Computed values

We ran r2SCAN on Nb2In5 in P4/mbm and found that its average volume per atom is 21.6 Å3/atom. When rhombohedral Ti4Bi3Sb in No. 146 is calculated with PET-MAD-S 1.6 (machine-learned potential), the average volume per atom is 21.3 Å3/atom. When Ca2SnTe3 in P-3m1 is calculated with r2SCAN, the average volume per atom is 32.8 Å3/atom. We ran vdW-DF2 on orthorhombic MoCu3RuNi3 in No. 25 and found that its average volume per atom is 13.4 Å3/atom. In experiments on CeH2P2O6 (P-3m1), the volume is 14.28 Å³/atom (293 K, diffraction). We ran r2SCAN+D4 on trigonal CeH2P2O6 in No. 164 and found that its average volume per atom is 13.8 Å3/atom. We ran HISS on orthorhombic Cu2Au6In in No. 71 and found that its average volume per atom is 16.8 Å3/atom. When orthorhombic Sc4Ni8Pt8ZnAu3 in No. 42 is calculated with r2SCAN, the average volume per atom is 14.8 Å3/atom. We ran HSE06 on orthorhombic K2PdS2 in No. 36 and found that its average volume per atom is 25.1 Å3/atom. When triclinic SrCaIn2Al2TeSe7 in No. 1 is calculated with PBEsol, the average volume per atom is 27.7 Å3/atom. When monoclinic VSeSH in No. 6 is calculated with MACE-MPA-0+D3(BJ) (machine-learned potential), the average volume per atom is 14.3 Å3/atom. We ran PBEsol on monoclinic TiNiAl6 in No. 5 and found that its average volume per atom is 14.7 Å3/atom. We ran r2SCAN on V2Mo2Al3 in R-3m and found that its average volume per atom is 14.5 Å3/atom.